DFT results

DFT-LDA run on Cl6 Pb1 Ti1 (space group R3) finished: calculated smallest direct gap = 1.929 eV
DFT (PBE) run on Sb2 Te3 (space group R-3m), two-dimensional crystal, 1-layer-thick film finished: calculated smallest direct gap = 0.978 eV
HSE06@PBE run on In4 S1 Se3 (space group Cm) finished: calculated smallest direct gap = 1.144 eV
DFT (PBE) run on 2H-WS2 (space group P63/mmc) finished: calculated smallest direct gap = 1.810 eV; vs experiment: smallest direct gap = 1.97 eV (spectroscopic ellipsometry)